Calculated properties

compound & symmetry & system & theory & remark & result & measured \\
\hline
intermetallic NiCuAl & I4mm & (100) facet, slab thickness = 7.3 Å & DFT-PBEsol & - & surface energy 2.1 J/m² & - \\
InPN2O & Cm & - & DFT-PBEsol & - & mean electron mass 0.45 electron masses & - \\
CsRbSnCl6 & F-43m & neutral Sn vacancy, 36-atom cell, from the pure elements & MS2 & doubtful: it includes the strain energy of another functional's geometry & defect formation energy 8.1 eV & - \\
SnSiO$_4$ & P2$_1$ & - & SevenNet-0 (machine-learned potential) & - & bulk modulus 20 GPa & - \\
tungsten molybdenum nitride WMoN$_2$ & Pmm2 & (100) facet, slab thickness = 7.1 Å & DFT-PBEsol & - & calculated band gap 0.0 eV & - \\
Ga$_5$As$_4$Sb & Imm2 & (100) facet, slab thickness = 4.1 Å & PET-OMat-S (machine-learned potential) & - & surface energy 0.4 J/m² & - \\
Zn$_3$CdS$_2$Se$_2$ & Cm & neutral Se interstitial, biaxially strained by +2.4% in the (11$\bar{2}$0) plane (ordered-cell indices), supercell of 32 atoms & HSE06@PBE & - & calculated widest gap near the Fermi level 1.898 eV; calculated gap between filled and empty levels 1.898 eV & - \\
indium aluminum arsenide InAl$_3$As$_4$ & I4/mmm & (100) facet, slab thickness = 8.1 Å & DFT-PBEsol & - & mean distance to the nearest neighbour 2.589 Å; distance between the film's outermost nuclei 5.734 Å; shortest distance between two atoms 2.499 Å & - \\
WSi$_2$C$_3$ & P3m1 & N-on-C substitution (site 4 of 6), 1 in every 24 substituted & PET-MAD-S 1.6 (machine-learned potential) & - & substitution energy -1.5 eV & - \\
Al$_5$PSbAs$_3$ & P1 & neutral missing As atom (site 1 of 3), 30 atoms per supercell, pure elements as reference & DFT (LDA) & doubtful: it includes the strain energy of another functional's geometry & defect formation energy 4.2 eV & - \\
strontium copper oxide Sr$_2$CuO$_3$ & Immm & - & SCAN & - & calculated band gap 0.0 eV & optical gap 1.5 eV (roughly, the absorption edge, at an unstated temperature) \\
SbAsI$_6$ & R3 & - & DFT (LDA) & doubtful: it includes the strain energy of another functional's geometry & energy of mixing from SbI3 and AsI3 in the R-3 structure 3.310 meV/atom & - \\
intermetallic Pd$_2$Au$_3$Ag & C2/m & (100) facet, slab thickness = 11.6 Å & r2SCAN+rVV10 & - & calculated band gap 0.0 eV & - \\
Pb$_2$Si$_3$C$_5$ & C2 & (100) facet, slab thickness = 11.2 Å & DFT-PBE & - & mean distance to the nearest neighbour 1.920 Å; distance between the film's outermost nuclei 11.94 Å; shortest distance between two atoms 1.566 Å & - \\
indium gallium aluminum nitride InGaAlN$_3$ & P3m1 & neutral Ga antisite on the Al site (site 1 of 2), 36 atoms per supercell, pure elements as reference & PET-OMat-S (machine-learned potential) & - & defect formation energy 1.7 eV & - \\
InGaS2 & P63mc & sheet, 3 layers & rVV10 & doubtful & electron affinity 5.5 eV & - \\
GeSe2 & P-3m1 & - & r2SCAN+D3(BJ) & doubtful: so small a gap may close between the k-points & calculated band gap 0.0 eV & GeSe2 (amorphous, glass): optical gap 2.24 eV (approximate) \\
tausonite (TiSrO$_3$) & - & - & rigid-ion Morse (force field) & - & volume 12 Å³ per atom & volume 11.85 Å³/atom (diffraction) \\
lanthanum yttrium aluminum oxide LaYAl$_2$O$_6$ & R32 & neutral La antisite on the Y site, 40-atom supercell & DFT-PBEsol & - & mean outward shift of the defect site's first shell of neighbours 0.111 Å; largest shift of a host atom 0.111 Å & - \\
GeBi2S2Te2 & - & sheet & DFT-PBE & doubtful & ionization potential 5.2 eV & - \\
WPI & P6$_3$mc & 2D sheet, 1 monolayer & DFT (LDA) & - & density of states within about 0.2 eV of the Fermi level 0.566 states/eV per atom & - \\
cubic AlN & F$\bar{4}$3m & (110) facet, slab thickness = 6.2 Å & DFT (r2SCAN) & - & electron affinity 2.9 eV & AlN (phase not stated): electron affinity 1.9 eV (clean surface, approximate) \\
GeSiO4 & P21 & (001) surface, 14.1 Å film & DFT-PBEsol & - & mean distance to the nearest neighbour 1.647 Å; distance between the film's outermost nuclei 13.67 Å; shortest distance between two atoms 1.619 Å & - \\
cesium lead iodide CsPbI$_3$ & I4/mcm & S-on-I substitution (4-fold site), x_S = 16.7% & DFT (LDA) & doubtful & net spin moment of the cell 0.211 μB; largest spin moment on one atom 0.097 μB & - \\
intermetallic NbRu$_2$Al & P4/mmm & - & CHGNet 0.3.0 (machine-learned potential) & - & volume 15 Å³ per atom & NbRu2Al (Fm-3m): volume 14.43 Å³/atom (diffraction) \\
indium aluminum oxide InAlO$_3$ & R3c & (11$\bar{2}$0) facet, slab thickness = 5.2 Å & PBE+D3 & doubtful: it includes the strain energy of another functional's geometry & surface energy 1.5 J/m² & - \\
potassium magnesium zinc fluoride K$_2$MgZnF$_6$ & Fm$\bar{3}$m & - & WC & - & calculated widest gap near the Fermi level 5.940 eV; calculated gap between filled and empty levels 5.940 eV & - \\
lanthanum chromium germanide LaCrGe$_3$ & P6$_3$/mmc & - & DFT-PBE & - & density of states within about 0.4 eV of the Fermi level 0.359 states/eV per atom; spin polarisation near the Fermi level -19.92 %; largest spin moment on one atom 1.483 μB & ordered moment 1.25 μB (hexagonal BaNiO3-type, for Cr) \\
rhombohedral CrCl$_3$ & - & 2D sheet, 2L & PBE+D2 & - & ionization potential 6.6 eV & - \\
beryllium zinc oxide BeZnO$_2$ & P3m1 & (11$\bar{2}$0) facet, slab thickness = 8.9 Å & DFT (LDA) & - & calculated band gap 2.7 eV & - \\
intermetallic W$_2$Mo$_5$ & C2/m & (001) facet, slab thickness = 10.3 Å & DFT-PBEsol & - & density of states within about 0.2 eV of the Fermi level 0.868 states/eV per atom & - \\
Ga$_2$AsCl & Pmn2$_1$ & (100) facet, slab thickness = 4.0 Å & DFT (r2SCAN) & - & electron affinity 4.0 eV & - \\